Computed values

* SrO2 (C2/c): r2SCAN+rVV10 net spin moment 0.00 μB/atom
* Hf₃Ru₃GeSb₂(20-21) surface (P-62m, hexagonal): r²SCAN γ_surf 1.30 J m-2
* Mo₂GaC MAX phase: r²SCAN surface energy of the most stable facet and termination in the C-rich limit 1.63 J m-2, electron work function for the energetically most favorable surface orientation and termination in the carbon-rich limit 4.29 eV
* Bi₃CoNb₁₂O₃₆(001) surface (P1, triclinic): r²SCAN γ_surf 0.78 J m-2
* Ni₂CuB (C2/m, monoclinic): r²SCAN ρ 8.38 g/cm^3, ΔE vs. competing phases 44 meV/atom, E_coh per atom 5.00 eV atom⁻¹, D(EF) 0.40 per eV per atom
* Sc4C3 (I-43d): the study of doping limits (r2SCAN+rVV10, against HSE06's band edges) n-type doping limit below the conduction band minimum -0.33 eV, p-type dopability limit above the valence band edge -0.50 eV, min(n-type doping limit below CBM, p-type doping limit above VBM) -0.50 eV
* Al7AsTe16O44 (P1): r2SCANh net spin moment 0.00 μB/atom
* YSb₁₅O₂₄ (Pm, monoclinic): G0W0 with spin-orbit coupling calculated energy band gap 4.00 eV
* La2Ni2Cd (Cmmm): r2SCAN+rVV10 ρ 7.47 g/cm^3, ΔE vs. competing phases -6 meV/atom, E_coh per atom 4.25 eV atom⁻¹, D(EF) 0.73 per eV per atom
* GeAs₄Te₇ (P-3m1, trigonal): r2SCAN+D4 ρ 6.26 g/cm^3, ΔE vs. competing phases 27 meV/atom
* Fe₇Ga₃(11-2) surface (C2/m, monoclinic): r²SCAN γ_surf 1.80 J m-2
* Y₂Bi₂O(201) surface (C2/m, monoclinic): r2SCAN+rVV10 work function 4.15 eV
* Fe₃Co₅ (Cmmm, orthorhombic): r²SCAN mean atomic volume 11.3 A^3/atom
* CaMnCl4 (I41/a): r2SCAN+U+rVV10 shear modulus μ 8 GPa, Young's modulus of elasticity 23 GPa
* BiAlSe₃ (Ama2, orthorhombic), V_{Se}×, Se-rich limit: HSE06+D3 formation energy 2.76 eV
* Pd₁₂Au₃Sb (Im-3m, cubic): r2SCAN, harmonic lowest zone-centre optical mode frequency calculated with r2SCAN (negative if imaginary) 71 1/cm, r2SCAN wavenumber of the highest optical mode at Γ excluding the non-analytical term 201 1/cm, lowest r2SCAN phonon frequency at zone-boundary points q = G/2 (negative if imaginary) 31 1/cm, r2SCAN most negative phonon frequency (0 if no imaginary modes) 0 1/cm, maximum phonon wavenumber at the r2SCAN level 211 1/cm, r²SCAN mean phonon frequency 129 1/cm
* ZrNCl (R-3m): r2SCAN+D4 mean atomic volume 17.5 A^3/atom; vs experiment: volume 17.29 Å³/atom (diffraction)
* AgSbTe (Pnma, orthorhombic): r2SCAN+rVV10 ρ 6.07 g/cm^3, ΔE vs. competing phases 64 meV/atom, E_coh per atom 2.84 eV atom⁻¹
* Hg₃Te₂Se (Cc, monoclinic): r²SCAN net spin moment 0.00 μB/atom
* Mg2ZrIr3 (P-3m1): r²SCAN shear modulus μ 84 GPa, Young's modulus of elasticity 217 GPa
* CdGaSbS (Pca2₁, orthorhombic): HSE06+D3 calculated direct gap Eg^dir 1.55 eV, calculated Eg^SOC 1.42 eV, ρ 5.39 g/cm^3, ΔE vs. competing phases 28 meV/atom
* Ca7TiSn4Se16 (C2/m): r²SCAN maximum magnetic moment on an individual atom 0.96 μ_B, magnetic polarization J 0.00 T, energy of the lowest non-ferromagnetic order relative to the ferromagnetic state -20 meV per magnetic atom
* Sc₉In₃O₂ (P-3m1, trigonal): r²SCAN ρ 4.84 g/cm^3, ΔE vs. competing phases 9 meV/atom, E_coh per atom 4.76 eV atom⁻¹, D(EF) 0.57 per eV per atom
* CdP2 (Pna21): HSE valence band complexity factor Nv*K* from HSE06 2.2, mh* in the lightest direction (HSE06) 0.49 m0, HSE06 hole effective mass along the heaviest direction 1.30 m0, min[E_VB1(k) − E_VB2(k)] for the top two valence bands near the VBM (HSE06) 0.07 eV, assured hole complexity factor calculated with the HSE06 hybrid functional 2.2, assured valence-band density of states effective mass at the HSE06 level 1.05 m0